First-principles data

Within GFN1-xTB (tight binding), rock-salt InN in Fm-3m (+3% uniaxial strain along [110]) is found to have a lowest optical phonon at the zone centre (negative if imaginary) of 237.0 cm⁻¹.
In<sub>3</sub>As<sub>2</sub> in R-3m, #166 (cell parameters taken from Sc<sub>3</sub>As<sub>2</sub>) was studied in r²SCAN+D3(BJ)+SOC, where its density of states within about 0.2 eV of the Fermi level equals 0.365 states/eV per atom.
Sr<sub>2</sub>PdLiN in P4/mmm, #123 was studied in HSE12, where its lowest optical phonon at the zone centre (negative if imaginary) equals 53.84 cm⁻¹.
Within r2SCAN, chalcopyrite CuAlSe<sub>2</sub> (uniaxial [110] strain of +2.25%) is found to have a lowest optical phonon at the zone centre (negative if imaginary) of 63.01 cm⁻¹.
Within MS-B86bl, Y<sub>6</sub>AlGaC<sub>2</sub> in Fm-3m, #225 is found to have a formation energy of -0.53 eV/atom.
ZnCrF6 in R-3 (+2.4% uniaxial strain along [0001]) was studied in HSE06, where its net magnetic moment equals 0.25 μB/atom.
Within BLYP, Mg<sub>3</sub>ZnSe<sub>4</sub> in R-3m, #166 is found to have a volume of 21.5 Å³/atom.
K<sub>4</sub>InI<sub>3</sub>Br<sub>2</sub> in C2/m, #12 (uniaxial [010] strain of +3%) was studied in PBEsol, where its volume equals 40.3 Å³/atom.
alpha-CF4 in C2/c was studied in rVV10, where its volume equals 12.6 Å³/atom. In the lab, it shows a volume of 13.28 Å³/atom (diffraction).
Within HSE06, cubic CdSe in F-43m, #216 (uniaxial [111] strain of -2.4%) is found to have a calculated smallest direct gap of 1.435 eV. When unstrained CdSe (sphalerite, F-43m) is measured, the band gap is 1.7 eV (300 K, direct).
Within vdW-DF-C09, Pt<sub>3</sub>Zn<sub>2</sub>Al in Cmmm, #65 is found to have a volume of 14.2 Å³/atom.
Pb<sub>6</sub>SSe<sub>5</sub> in C2/m, #12 was studied in r2SCAN (remark: doubtful), where its mean electron effective mass equals 0.15 m_e.
NbSiAs in P4/nmm, #129 (biaxial ε<sub>∥</sub> = -3%, (110) plane) was studied in PBEsol, where its volume equals 15.1 Å³/atom. In the lab, unstrained NbSiAs (P4/nmm) shows a volume of 16.04 Å³/atom (diffraction).
Pb<sub>2</sub>BiNbO<sub>6</sub> in R3, #146 was studied in r2SCAN, where its mean electron effective mass equals 0.87 m_e.
LaAuZnAs<sub>2</sub> in P3m1, #156 was studied in PBEsol, where its density of states within about 0.2 eV of the Fermi level equals 0.061 states/eV per atom.
Within PET-OMat-S (machine-learned potential), Ga<sub>3</sub>PSb<sub>2</sub> in P3m1, #156 is found to have a formation energy of -0.17 eV/atom.